SnSiS3 (space group P2_1/c); r2SCAN+rVV10; mass density 3.13 g cm⁻³; cohesive energy E_c 4.13 eV per atom
Rb2NaVO4 (space group P2_1/m); DFT (r2SCAN); average volume per atom 17.6 Å^3/atom
ThCu2As2(0001) slab (space group P-3m1); r2SCAN+rVV10; E_vac − E_VBM 4.63 eV
GaP (dopant: Be, doping density: 10^19.1/cm³, growth: 900 °C at anion share 0.35); VASP (PBEsol with hybrid band edges); log₁₀(p/cm⁻³) 18.97; acceptor binding energy 0.0392 eV; dopant supersaturation -0.188 eV
TmCuGe (space group P63mc); DFT (r2SCAN); E_form -0.77 eV per atom
C15 LaOs2 (space group Fd-3m); DFT-PBE; average volume per atom 19.4 Å^3/atom; vs expt.: volume 19.29 Å³/atom (diffraction)
BaRh2 (space group Fd-3m); DFT (r2SCAN); E_form -0.15 eV per atom
Li3TcO5 (space group P-1); hybrid DFT (HSE06); computed lowest direct bandgap 3.08 eV